Computed values

r²SCANh gives ScSr2O3 (Immm, orthorhombic) a mean atomic volume of 16.0 Å3/atom. DFT (r2SCAN) gives La3Si3Sb (Cmcm, orthorhombic) a mean atomic volume of 26.1 Å3/atom. DFT (r2SCAN) predicts that Y2ThFe4Rh2Ge2Si4 (I4/mmm) has a mean atomic volume of 16.6 Å3/atom. DFT (r2SCAN) predicts that Ga5Ca4As (Pm, monoclinic) has a mean atomic volume of 22.7 Å3/atom. DFT (r2SCAN) gives Al21C2N (P321, trigonal) (no spin) a mean atomic volume of 15.0 Å3/atom. DFT (r2SCAN) predicts that tetragonal FeZr2 (no spin) has a mean atomic volume of 18.6 Å3/atom. As measured, FeZr2 (I4/mcm) has a volume of 19.01 Å³/atom (diffraction). DFT (r2SCAN) gives Ag5H2F12 (C2/m, monoclinic) a mean atomic volume of 12.9 Å3/atom. DFT (r2SCAN) predicts that TiCr2Ir3 (P63/mmc) has a mean atomic volume of 14.1 Å3/atom. r²SCAN+rVV10 gives In3P2 (P3m1, trigonal) a mean atomic volume of 26.1 Å3/atom. r²SCAN+U gives ferroferric oxide (C2/m, monoclinic) a mean atomic volume of 10.8 Å3/atom. In the lab, Fe3O4 (Fd-3m) shows a volume of 10.56 Å³/atom (diffraction). DFT (r2SCAN) gives Ni3Hf2Si4 (Cmce, orthorhombic) a mean atomic volume of 13.3 Å3/atom. vdW-DF-cx predicts that CoRhBi2 (Pmm2) has a mean atomic volume of 22.3 Å3/atom. DFT (r2SCAN) predicts that ScSr4O5 (P-3m1, trigonal) has a mean atomic volume of 15.5 Å3/atom. DFT-PBEsol predicts that CdI2-type palladium ditelluride has a mean atomic volume of 23.9 Å3/atom. Measurements on it find a volume of 23.90 Å³/atom (113 K, diffraction). r²SCAN+U predicts that NiTl2GeO5 (P2/m, monoclinic) has a mean atomic volume of 13.6 Å3/atom. DFT (r2SCAN) gives Ga2Mg2O5 (C2/m, monoclinic) a mean atomic volume of 10.0 Å3/atom. r²SCAN+U+rVV10 gives Co3O5Te (P-1, triclinic) a mean atomic volume of 11.7 Å3/atom. hybrid DFT (HSE06) predicts that TiVO2 (P63/mmc) has a mean atomic volume of 9.7 Å3/atom. r²SCAN+rVV10 gives boron bismuthide (P-1, triclinic) a mean atomic volume of 21.9 Å3/atom. hybrid DFT (HSE06) gives ordered Na0.5Li0.5LuN4O12 (P1, triclinic) a mean atomic volume of 17.6 Å3/atom. r²SCAN+U gives molybdenum(VI) oxide (Im-3, cubic) (no spin) a mean atomic volume of 12.6 Å3/atom. Experimentally, MoO3 (Pnma) has a volume of 12.69 Å³/atom (diffraction). r²SCAN+rVV10 gives KYMo3O8 (R-3m) a mean atomic volume of 13.2 Å3/atom. r²SCAN+rVV10 gives GeAs2Se5 (P21, monoclinic) a mean atomic volume of 26.9 Å3/atom. DFT (r2SCAN) predicts that Sn3Hf (Cmmm, orthorhombic) has a mean atomic volume of 25.8 Å3/atom.